{"compound": "NaNbS6", "space_group": "Cc", "method": "r²SCAN+rVV10", "V/N [Å³/atom]": 20.9}
{"compound": "ZnAl4As4Se", "space_group": "R3m", "method": "HSE06", "V/N [Å³/atom]": 23.0}
{"compound": "Cu4Mg2V6O21", "space_group": "P1", "method": "r²SCAN+U", "V/N [Å³/atom]": 13.4}
{"compound": "Ca4PdAu", "space_group": "Pmn2_1", "method": "r2SCAN", "V/N [Å³/atom]": 27.9}
{"compound": "Er6Ni2Ga", "space_group": "Immm", "method": "r2SCAN", "V/N [Å³/atom]": 23.4}
{"compound": "Zr6Co23", "space_group": "Fm-3m", "lab value": "volume = 13.17 Å³/atom (diffraction)", "method": "r2SCAN", "V/N [Å³/atom]": 13.1}
{"compound": "Bi4Te3S3", "space_group": "R3m", "method": "rev-vdW-DF2", "V/N [Å³/atom]": 30.3}
{"compound": "CuPtO2", "space_group": "Pmmm", "method": "r2SCAN", "V/N [Å³/atom]": 11.9}